Calculated properties

PBEsol run on GeSn (P-6m2, no. 187) finished: average volume per atom = 28.5 A^3/atom
r²SCAN+D3(BJ) run on Te2Se (R3m, no. 160), -1.2% biaxial strain in the (0001) plane finished: cell parameter a = 4.014 Å, unit-cell edge length c = 19.58 Å, ρ_calc = 6.091 g/cm^3, nearest-neighbor distance averaged over all atoms = 2.886 Å, minimum first-shell coordination distance d_min of Te = 2.832 Å, longest center-to-vertex distance in the Te coordination polyhedron = 2.993 Å
PBEsol run on HfWSi (Pnma) (remark: without LO-TO splitting) finished: highest phonon wavenumber at q = 0 (without LO–TO splitting) = 421 cm-1
HSE06 run on intermetallic NbMo2Ir (Ama2, no. 40) finished: formation enthalpy = -0.24 eV per atom
PBEsol+DMFT run on B2 CoGa, +2% uniaxial strain along [001] finished: largest paramagnetic-state d-shell local moment at long times = 0.210 Bohr magnetons, instantaneous d-shell moment (maximum over sites) = 1.371 Bohr magnetons, ratio of the quasiparticle effective mass to the band mass = 1.519
PBEsol run on Li2Zn2AsP (Cm, no. 8), -1.2% uniaxial strain along [100] finished: wavenumber of the lowest-lying optical phonon at the Brillouin zone centre (negative if imaginary) = 84.86 cm-1
HSE06 run on intermetallic BaIn2 (Imma, no. 74), +1.5% biaxial strain in the (001) plane finished: average volume per atom = 33.2 A^3/atom
r2SCAN run on vanadium copper carbide V2Cu2C (R-3m, no. 166), on the lattice of V2Pd2C finished: density of electronic states g(E) within roughly 0.2 eV on either side of the Fermi level = 0.783 states/eV per atom, orientationally averaged unscreened plasma frequency = 3.533 eV, ab-plane unscreened plasma frequency = 3.555 eV, c-axis unscreened plasma energy = 3.489 eV, ρ0λ averaged over transport directions = 11.22 10⁻¹⁶ Ω m², basal-plane ρλ = 10.58 10⁻¹⁶ Ω m²
MACE-MPA-0+D3(BJ) (machine-learned potential) run on H4GeNCl3 (R3, no. 146), at 2 GPa finished: wavenumber of the lowest-lying optical phonon at the Brillouin zone centre (negative if imaginary) = 35.19 cm-1
PET-OMat-S (machine-learned potential) run on wolframite-type NiMoO4 (P2/c, no. 13), +2.4% uniaxial strain along [100] (remark: not the ground state; without LO-TO splitting) finished: highest phonon wavenumber at q = 0 (without LO–TO splitting) = 794 cm-1 [measured: unstrained NiMoO4 (P2/c): highest zone-centre phonon 852 cm⁻¹ (polycrystal, 295 K, Raman spectroscopy)]
PBEsol run on zirconium titanium niobium nitride ZrTiNbN3 (Imm2, no. 44) (remark: without LO-TO splitting) finished: highest phonon wavenumber at q = 0 (without LO–TO splitting) = 581 cm-1
rVV10 run on copper vanadium sulfide Cu2VS4 (P-42m, no. 111) finished: C33 = 29.14 GPa, C44 = 3.17 GPa, isotropic Poisson ratio (VRH) = 0.327